Calculations on L21 AlHfPd2 with vdW-DF3-opt2 yield a P-wave velocity of 4.23 km/s, a S-wave velocity VS of 1.34 km/s and a characteristic Debye temperature Θ of 179 K. In the lab, it shows a Debye temperature of 182 K (polycrystal, calorimetric, T³ term of the low-temperature heat capacity).
Calculations on InSb-I with SCAN yield a P-wave velocity of 3.60 km/s, a S-wave velocity VS of 1.99 km/s and a characteristic Debye temperature Θ of 200 K. In experiments on InSb (F-43m), the longitudinal speed of sound is 3.8 km/s, the transverse speed of sound is 1.91 km/s (293 K) and the Debye temperature is 202.5 K (zincblende, from elastic constants, referred to 0 K).